Hg2Mo2O7 in P-1, triclinic; r2SCAN; linear pressure coefficient of Eg: -112 meV/GPa; calculated ∂Eg/∂(ln V): 4.14 eV; calculated hydrostatic deformation potential of the lowest direct gap (dE/d ln V): 3.73 eV; bulk modulus of elasticity: 37.0 GPa
SrMg2VF8 in Cmmm; r²SCAN+U; linear pressure coefficient of Eg: 9.5 meV/GPa; calculated ∂Eg/∂(ln V): -0.85 eV; calculated hydrostatic deformation potential of the lowest direct gap (dE/d ln V): -0.90 eV; logarithmic volume derivative of the magnetic moment: 0.01; bulk modulus of elasticity: 89.7 GPa
AgO2Sc in P63/mmc, hexagonal; r2SCAN; linear pressure coefficient of Eg: 7.8 meV/GPa; calculated ∂Eg/∂(ln V): -1.04 eV; calculated hydrostatic deformation potential of the lowest direct gap (dE/d ln V): -2.99 eV; bulk modulus of elasticity: 133 GPa
ordered CaSe0.25S0.75 in P2/c, monoclinic; r2SCAN; linear pressure coefficient of Eg: -39.0 meV/GPa; calculated ∂Eg/∂(ln V): 2.29 eV; calculated hydrostatic deformation potential of the lowest direct gap (dE/d ln V): 2.29 eV; bulk modulus of elasticity: 58.8 GPa
As4Ba5 in Cmce, orthorhombic; r²SCAN+rVV10; linear pressure coefficient of Eg: -37.9 meV/GPa; calculated ∂Eg/∂(ln V): 1.38 eV; calculated hydrostatic deformation potential of the lowest direct gap (dE/d ln V): 1.08 eV; bulk modulus of elasticity: 36.5 GPa
N5Sr5V in Pbcm, orthorhombic; r2SCAN; linear pressure coefficient of Eg: 24.1 meV/GPa; calculated ∂Eg/∂(ln V): -1.99 eV; calculated hydrostatic deformation potential of the lowest direct gap (dE/d ln V): -2.93 eV; bulk modulus of elasticity: 82.5 GPa
NiO10Te2V2 in P-1, triclinic; r²SCAN+U; linear pressure coefficient of Eg: -27.6 meV/GPa; calculated ∂Eg/∂(ln V): 1.80 eV; logarithmic volume derivative of the magnetic moment: 0.02; bulk modulus of elasticity: 65.3 GPa
BaN10Si7 in Pc, monoclinic; r2SCAN; linear pressure coefficient of Eg: 6.8 meV/GPa; calculated ∂Eg/∂(ln V): -1.19 eV; calculated hydrostatic deformation potential of the lowest direct gap (dE/d ln V): -2.10 eV; bulk modulus of elasticity: 176 GPa
F6NbV in Fm-3m, cubic; r²SCAN+U; linear pressure coefficient of Eg: -11.1 meV/GPa; calculated ∂Eg/∂(ln V): 0.92 eV; calculated hydrostatic deformation potential of the lowest direct gap (dE/d ln V): 0.88 eV; logarithmic volume derivative of the magnetic moment: 0.23; bulk modulus of elasticity: 83.4 GPa
AgC2N2H4S in P-1, triclinic; r²SCAN+rVV10; linear pressure coefficient of Eg: 10.1 meV/GPa; calculated ∂Eg/∂(ln V): -0.22 eV; calculated hydrostatic deformation potential of the lowest direct gap (dE/d ln V): 0.48 eV; bulk modulus of elasticity: 21.6 GPa
C15H8ClNO2 in P-1, triclinic; r²SCAN+rVV10; linear pressure coefficient of Eg: -37.9 meV/GPa; calculated ∂Eg/∂(ln V): 0.48 eV; calculated hydrostatic deformation potential of the lowest direct gap (dE/d ln V): 0.42 eV; bulk modulus of elasticity: 12.5 GPa
pyrite-type GeN2; r2SCAN; linear pressure coefficient of Eg: 40.6 meV/GPa; calculated ∂Eg/∂(ln V): -11.1 eV; calculated hydrostatic deformation potential of the lowest direct gap (dE/d ln V): -12.8 eV; bulk modulus of elasticity: 274 GPa [lab value: bulk modulus = 284 GPa]